| Compound | Symmetry | System | measured | Functional | Volume per atom [Å³/atom] |
|---|---|---|---|---|---|
| CsRbNaAs | P63mc | at 1 GPa | - | HSE06 | 36 |
| TiAl3-type TaPd3 | - | +0.8% [100] uniaxial strain | unstrained TaPd3 (I4/mmm): volume 15.01 Å³/atom (diffraction) | EAM (force field) | 16 |